Calculations on CaGe2Cl4 (space group P-3m1) (gap: HSE06, wavelength: 589, thickness: 500) with r2SCAN+rVV10 with independent particles and HSE06's gap, at long wavelengths yield a long-wave refractive index by independent particles of 2.27 and a long-wave birefringence by independent particles of 0.482.
With LAK, we obtain for KLi2P (space group Pmmn) a calculated least direct gap of 1.81 eV.
Calculations on UIrGe (space group Pnma) with r2SCAN yield a formation energy of -0.76 eV per atom.
Calculations on AgRhP2Se6 (space group P-31c) with r2SCAN+rVV10 yield a mass that the first step takes up as O2 of 2.7 %.
With PBE, we obtain for Ω-U2Mo a calculated band gap of 0.00 eV.
With r2SCAN+rVV10, we obtain for LiLu2CuTe4 (space group P3m1) a density of 7.14 g/cm³, an energy above competing phases of 26 meV/atom and a cohesive energy of 4.32 eV/atom.
With r2SCAN, we obtain for Th(SO4)F2 (space group P4/n) a density of 5.11 g/cm³, an energy above competing phases of 19 meV/atom and a cohesive energy of 5.64 eV/atom.
With r2SCAN, we obtain for BiCu2F7 (space group C2/c) a density of 5.06 g/cm³ and a cohesive energy of 3.69 eV/atom.
With r2SCAN+U, we obtain for Li3AlMo2O6 (space group C2/m) a formation energy of -2.34 eV per atom.
Calculations on CaSnN2 (space group I-42d) with r2SCAN yield a calculated least direct gap of 1.71 eV. Experiment gives CaSnN2 (R-3m) a band gap of 2.3 eV (UV-vis diffuse reflectance).
Calculations on tetragonal MoO2 with r2SCAN+U yield a largest atomic moment of 1.24 μB, a magnetisation of 0.67 T, a size of the spin polarisation at Fermi level of 100 % and a lead of parallel spins over the best other order of 95.5 meV per magnetic atom.
Calculations on SrRhSi3 (space group I4mm) with r2SCAN yield a shear modulus of 51 GPa and a Young's modulus of 132 GPa.
Calculations on AlV(BO3)2 (space group R-3) with PBE yield a volume of 8.7 Å³ per atom.
With rev-vdW-DF2, we obtain for FrTaCl6 (space group C2/c) a density of 4.37 g/cm³ and an energy above competing phases of -85 meV/atom.
With HSE06, we obtain for Na2Li3CuO4 (space group C2/m) a calculated band gap of 2.58 eV.
With PBE, we obtain for RbSbCl6 (space group P42/mcm) a density of 2.43 g/cm³, an energy above competing phases of 52 meV/atom and a cohesive energy of 2.56 eV/atom.